Measurements on NiSi (Pmmn) find a = 3.021 Å (synchrotron powder XRD, on the paper's own axes). Measurements on unstrained NiSi (orthorhombic, Pnma) find a density of 5.97 g/cm³ (calculated from X-ray lattice constants). When NiSi (space group Pmmn) (+3.6% uniaxial strain along [010]) is calculated with PBE, the lattice constant a is 2.936 Å, the lattice constant b is 3.390 Å, the lattice constant c is 4.714 Å, the density is 6.143 g/cm³, the mean distance to the nearest neighbour is 2.356 Å and the shortest distance from Si to its first shell of neighbours is 2.356 Å.